{"formula": "tetragonal hafnium titanium niobium germanide HfTiNb2Ge2", "sg": "No. 107", "xc": "PET-OMat-S (machine-learned potential)", "remark": "without LO-TO splitting", "ω_max(Γ) [1/cm]": 295}
{"formula": "L10 PtNi", "xc": "hybrid DFT (HSE06)", "mean density of states in a window of roughly ±0.4 eV centred on EF [states/eV per atom]": 0.357, "spin polarisation in the vicinity of the Fermi level [%]": -38.19, "largest single-site spin moment (m_max) [μB]": 1.250, "experiment": "Ni0.5Pt0.5 (alloy, Fm-3m): ordered moment 0.28 μB (for Ni, magnetic diffuse neutron scattering)"}